First-principles data

[EAM (force field)] AuPt5 in P4/mmm, -1.2% biaxial strain in the (001) plane: ΔE vs. the undeformed cell = 1.677 meV atom⁻¹, mean in-plane stress (negative in compression) = -1.447 GPa
[r2SCAN-L] InGa2AlAs4 in P-42m: volume per atom = 24.3 Å³/atom
[DFT-LDA] CuPt-ordered Ga2AsSb in R3m: volume per atom = 25.0 Å³/atom
[r2SCAN meta-GGA] Al3GaP2As2 in Pmm2, at 6 GPa: lowest optical phonon frequency at Γ (imaginary shown as negative) = 84.89 cm^-1, mean κ_lat (T = 300 K) = 42.54 W m-1 K-1, κl,avg (300 K, no isotope scattering) = 43.03 W m-1 K-1
[vdW-DF-cx] InCuAg2 in P4/mmm: ΔHf = 0.05 eV per atom
[WC] AgYSrSe3 in Cmcm: calculated energy band gap = 1.36 eV
[DFT-LDA] In2BiSbS6 in Pmn21, +0.75% biaxial strain in the (100) plane: calculated Eg (direct) = 1.580 eV
[r2SCAN meta-GGA] Al5P2Sb2As in P1: directional harmonic mean hole mass ⟨1/mh*⟩⁻¹ = 0.348 m_e, highest zone-center phonon frequency of the computed cell = 411.4 cm^-1, mixing energy relative to Al5P2As3 and Al5P2Sb3 in the C2 structure = 9.715 meV atom⁻¹
[HSE06+D3(BJ)] Ga2S3 in Cmc21: volume per atom = 19.3 Å³/atom [observed: Ga2S3 (Cc): volume = 21.34 Å³/atom (294 K, diffraction)]
[vdW-DF2] TiV3C2Ge2 in P3m1: calculated energy band gap = 0.00 eV
[r2SCAN+D4] RbK3Cu4O4 in Imm2: mixing energy relative to KCuO and RbCuO in the Cmcm structure = 5.062 meV atom⁻¹
[PET-OMat-S (machine-learned potential)] In3GaAlP5 in Cm: bulk modulus B0 = 66 GPa